Calculated properties

Calculations on trigonal Bi2CoO6 in No. 162 (+0.8% uniaxial strain along [0001]) with HSE yield a net magnetic moment of 0.3 μB/atom.
Calculations on Mg2Cd3S4Se in Imm2 (+0.75% biaxial strain in the (001) plane) with mBJ yield a computed smallest direct gap of 2.970 eV.
With GGA-PBEsol, we obtain for hexagonal HTeY in No. 187 (-3.6% uniaxial strain along [0001], other dimensions held) an energy relative to the unstrained cell of 12.77 meV/atom and a uniaxial stress, positive in tension of -6.139 GPa.
Calculations on tetragonal Cs2NaSe4Ta in No. 121 with r2SCANh yield a computed smallest direct gap of 2.999 eV.
With r2SCAN+SOC, we obtain for tetragonal Mo2Si8VW in No. 123 a density of states within about 0.4 eV of the Fermi level of 0.222 states/eV per atom.
With r²SCAN, we obtain for monoclinic Ca2HfN4V in No. 10 (on the lattice of Ca2HfTaN4) a spin polarisation near the Fermi level of 94.00 % and a largest spin moment on one atom of 0.939 μB.
Calculations on AlFeB2O6 in R-3 with PET-OMat-S (machine-learned potential) (remark: not the ground state; without LO-TO splitting) yield a highest zone-center phonon frequency of 1203 cm-1.
With HSE, we obtain for PtGe in P3m1 (on the lattice of SnGe) a computed band gap of 0.0 eV. In experiments on unstrained PtGe (Pnma), the band gap is 0 eV (a metal, no gap).